Calculated properties

PbBr2 in P6_3/m was studied in r²SCAN, where its atomic volume equals 33.0 Å³/atom. Measurements on PbBr2 (Pnma) find a volume of 30.34 Å³/atom (diffraction).
Within r2SCAN+rVV10, SbO2F in I4/m is found to have a compression modulus of 35 GPa.
AlCrO2 in P2/c was studied in GGA-PBE, where its net magnetization equals 0.00 μB/atom.
Ca2PCl in R-3m was studied in HSE06 under pressure (with r2SCAN's cells and pressures), where its dE_g/d(ln V) (HSE06) equals 3.35 eV and its change in the lowest direct HSE06 energy gap per unit volumetric strain equals -0.87 eV.
Within r²SCAN, TiBe2 in Fd-3m is found to have a ΔE_f of -0.25 eV per atom.
CrSrTeO6 in Cc was studied in r2SCAN+U, where its maximum magnetic moment on an individual atom equals 1.68 Bohr magnetons, its saturation magnetic polarisation J_s equals 0.00 T and its ferromagnetic stabilization energy relative to the lowest competing magnetic order equals -2 meV per magnetic atom.
Within diffusion Monte Carlo on cohesion (with LDA's fixed nodes), Mg2CaSb2 in P-3m1 is found to have an E_coh (DMC) of 2.92 eV per atom.
Bi2Tl3O4I3 in P4/mmm was studied in HSE, where its calculated direct band gap equals 2.25 eV.
ThPbO3 in P2_1/m was studied in HSE, where its calculated electronic band gap equals 3.66 eV.
Within r²SCAN, ZnFeRbP2 in Cccm is found to have an atomic volume of 21.8 Å³/atom.
LaH3 in P63cm was studied in G0W0 from r2SCAN, where its lowest direct r2SCAN+G0W0 bandgap equals 1.75 eV and its E_g,dir − E_g (G0W0 on r2SCAN) equals 0.00 eV. Experimentally, LaH3 (Fm-3m) has an optical gap of 1.87 eV.
Within r2SCAN+rVV10, TiRbTe2 in R3m (remark: the magnetic order is undecided) is found to have a maximum magnetic moment on an individual atom of 0.90 Bohr magnetons, a saturation magnetic polarisation J_s of 0.00 T and a ferromagnetic stabilization energy relative to the lowest competing magnetic order of 0.0 meV per magnetic atom.
Within r2SCAN+U, Mn4CdO5 in R-3m is found to have a mass per unit volume of 6.02 g/cc and a ΔE vs. competing phases of 10 meV per atom.
baddeleyite-type NbON was studied in HSE, where its calculated direct band gap equals 2.92 eV, its mass per unit volume equals 6.44 g/cc and its ΔE vs. competing phases equals -24 meV per atom. Experimentally, NbON (P21/c) has a band gap of 2.1 eV (film).
Within r²SCAN, Sc2O2S in P6_3/mmc is found to have an atomic volume of 13.5 Å³/atom. In experiments on it, the volume is 13.43 Å³/atom (diffraction).
Yb2SiO4 in Fddd was studied in r²SCAN, where its rigidity modulus equals 46 GPa and its Young's modulus equals 121 GPa.